compound & space group & case & method & remark & result & experimental value \\
\hline
Ta2NbW3 & Cmmm & - & HSE12 & - & computed electronic band gap 0.00 eV & - \\
stannite-type Cu$_{2}$ZnSiTe$_{4}$ & - & Mo$_{\mathrm{Si}}$ defect, site fraction 1/5 & HSE06 hybrid DFT & - & computed largest eigenvalue gap in the neighborhood of the Fermi level 1.243 eV; computed ε(lowest unoccupied) − ε(highest occupied) 1.243 eV; net spin magnetization integrated over the cell 2 Bohr magnetons; highest spin moment of any atom 1.848 Bohr magnetons & undoped Cu2ZnSiTe4 (tetragonal, I-42m): band gap 1.47 eV \\
Ni$_{3}$Cu$_{5}$In$_{4}$ (10$\bar{1}$0) surface & P$\bar{3}$m1, trigonal & 11.1 Å thin film & HSE06 hybrid DFT & - & computed electronic band gap 0.00 eV & - \\
chalcopyrite ZnSnP$_{2}$ & I$\bar{4}$2d, tetragonal & Mg$_{\mathrm{Zn}}$ defect, site fraction 1/8 & HSE06 hybrid DFT & doubtful: it includes the strain energy of another functional's geometry & substitutional energy -0.42 eV & - \\
SnGe$_{6}$Si & Amm2, orthorhombic & neutral Ge$_{\mathrm{Sn}}$ defect, supercell size: 32 atoms & HSE06 hybrid DFT & - & computed largest eigenvalue gap in the neighborhood of the Fermi level 0.348 eV; computed ε(lowest unoccupied) − ε(highest occupied) 0.348 eV & - \\
Cs2AgAuCl2Br4 & I4/mmm & - & HSE06 hybrid DFT & - & computed lowest direct band-gap energy E$_{dir}$ 1.598 eV; harmonic mean of the directional hole effective masses 0.424 m₀ & - \\
Gd2S3-type Y$_{2}$O$_{3}$ & - & - & r2SCAN meta-GGA & - & average volume per atom 12.8 Å³/atom & Y2O3 (Ia-3): volume 14.87 Å³/atom (diffraction) \\
TiAlMo$_{12}$ & P2/m, monoclinic & - & vdW-DF-C09 & doubtful: it includes the strain energy of another functional's geometry & formation energy per atom -0.08 eV/atom & - \\
TaPd & P4/nmm & Li substituting for Pd, 1 in 16 & optPBE-vdW & - & density of states N(E) averaged over approximately E$_{F}$ ± 0.4 eV 0.730 states/eV per atom & - \\
InGeS$_{3}$ & C2/m, monoclinic & - & HSE06+D3(BJ) & - & average electron effective mass 0.31 m₀ & - \\
W$_{2}$S$_{3}$Te & - & 2D slab & HISS & - & computed largest eigenvalue gap in the neighborhood of the Fermi level 2.140 eV; computed ε(lowest unoccupied) − ε(highest occupied) 2.140 eV & - \\
SrPtIn & Pnma & (010) surface, 4.5 Å film & DFT (PBEsol) & - & work function 2.33 eV & - \\
baddeleyite-type TiO$_{2}$ & - & - & r2SCAN meta-GGA & - & cell parameter a 4.804 angstrom; unit-cell parameter b 4.866 angstrom; c-axis lattice parameter 5.041 angstrom; lattice parameter β (conventional cell) 99.87 deg & - \\
SrAuP (11$\bar{2}$0) surface & P$\bar{6}$m2, hexagonal & 8.6 Å thin film & DFT (PBEsol) & - & electron affinity (EA) 3.25 eV & - \\
K$_{2}$PtSb$_{2}$ (010) surface & Cmcm, orthorhombic & 14.5 Å thin film & HISS & doubtful: it includes the strain energy of another functional's geometry & surface energy per unit area 0.22 J m-2 & - \\
KNaTiF$_{6}$ & P312, trigonal & neutral Ti$_{\mathrm{i}}$ defect, 27-atom cell, chemical potentials of the pure elements & r2SCAN meta-GGA & - & E$_{f}$ -0.36 eV & - \\